Simulation summary

formula, symmetry, experimental value, theory, remark, theoretical electronic band gap [eV]
chalcopyrite MgGeSb2, -, -, hybrid DFT (HSE06), -, 1.0
ordered CdSnAs0.5P1.5, C2, -, TASK, -, 1.1
Ga2GeSe, I-42d, -, DD-RSH-CAM with spin-orbit coupling, -, 1.2
M-type TbTaO4, -, band gap 4.0 eV (optical transmittance), hybrid DFT (HSE06), 4f levels left out, 5.7
ordered CdSn0.5Si0.5N2, Pmn21, -, hybrid DFT (HSE06), -, 1.3
LaCoN3, P21/c, -, hybrid DFT (HSE06), -, 1.0
Cu2CdSiTe2Se2, C2, -, DD-r2SCANH with spin-orbit coupling, -, 1.2
Ca3Ga2Sn2SiO12, I41/acd, -, hybrid DFT (HSE06), -, 4.9
SrC4H4O6·H2O, P21, -, r2SCAN+rVV10, -, 5.2
Sr3InP3, Pnma, -, hybrid DFT (HSE06), -, 1.4
CoPO4, Cc, -, r2SCAN+U, -, 1.7
ZnSc2O4, Fd-3m, -, HSEsol, -, 4.9